Simulation summary

DFT (PBE) run on trigonal Ga3InAs2Sb2(11-20) surface [P3m1], 8.6 Å film finished: conduction band minimum below the vacuum level = 3.92 eV
PET-OMat-S (machine-learned potential) run on tetragonal Ni5Pt4Fe2Mn [P4mm] finished: elastic stiffness c44 = 130.8 GPa, Poisson's ratio from the Hill-averaged bulk and shear moduli = 0.271
DFT (PBEsol) run on tetragonal Ti6Hf2CN7 [I4/mmm], Sn-for-Ti substitution (next to 1 C and 5 N), 1 in 12 finished: energy of substitution = 6.48 eV
LAK run on orthorhombic Al3As2Sb [Imm2], neutral antisite As on the Al sublattice (next to 2 As and 2 Sb), 30-atom cell, from the pure elements (remark: doubtful: it includes the strain energy of another functional's geometry) finished: E_f = 2.23 eV
DFT (r2SCAN) run on Hf [Fm-3m], neutral Hf vacancy, 27-atom cell, from the pure elements (remark: doubtful: it includes the strain energy of another functional's geometry) finished: E_f = 2.30 eV [experiment: Hf (α (hcp), P63/mmc): vacancy formation energy 2.45 eV]
DFT (PBE) run on tetragonal Ga5AsSb4 [I-4m2] finished: ΔHf = -0.18 eV/atom
hybrid DFT (HSE06) run on rhombohedral BiSbSeTe2 [R3m], isolated sheet, 3 layers (remark: doubtful) finished: conduction band minimum below the vacuum level = 4.38 eV
rev-vdW-DF2 run on monoclinic In2Sc3N5(100) surface [C2/m], 4.7 Å film (remark: doubtful: it includes the strain energy of another functional's geometry) finished: surface energy σ = 3.09 J/m^2
DFT (PBEsol) run on orthorhombic AuCa3 [Pnma] finished: cell volume per atom = 31.6 Å3/atom [experiment: volume 33.03 Å³/atom (diffraction)]
LAK run on orthorhombic copper thiogallate [Pmn21] finished: average DOS within approximately ±0.4 eV of the Fermi level = 0.022 states/eV per atom
DFT (PBE) run on orthorhombic GeSi3(001) surface [Cmcm], 3.9 Å film, hydrogen-capped finished: excess energy per unit surface area vs. the bulk and free H2 molecules = 0.165 J/m^2
r2SCAN+D3(BJ) run on trigonal ZrHfS4 [P-3m1] finished: a = 3.647 Å, unit cell dimension c = 11.69 Å
DFT (PBE) run on AuAg [R-3m], (10-11) surface, 7.5 Å film finished: mean nearest-neighbour (NN) spacing = 2.873 Å, film thickness measured between the outermost atomic centers = 6.523 Å, shortest nearest-neighbor distance = 2.835 Å
PET-MAD-S 1.6 (machine-learned potential) run on InAl5Te3Se3, isolated sheet finished: ΔHf = -0.61 eV/atom
DFT (r2SCAN) run on monoclinic bismuth disulfide(001) surface [C2/m], 13.2 Å film finished: valence band maximum below the vacuum level = 5.20 eV
DFT (PBE) run on hexagonal ReNbSi(10-10) surface [P-62m], 11.9 Å film finished: surface energy σ = 2.56 J/m^2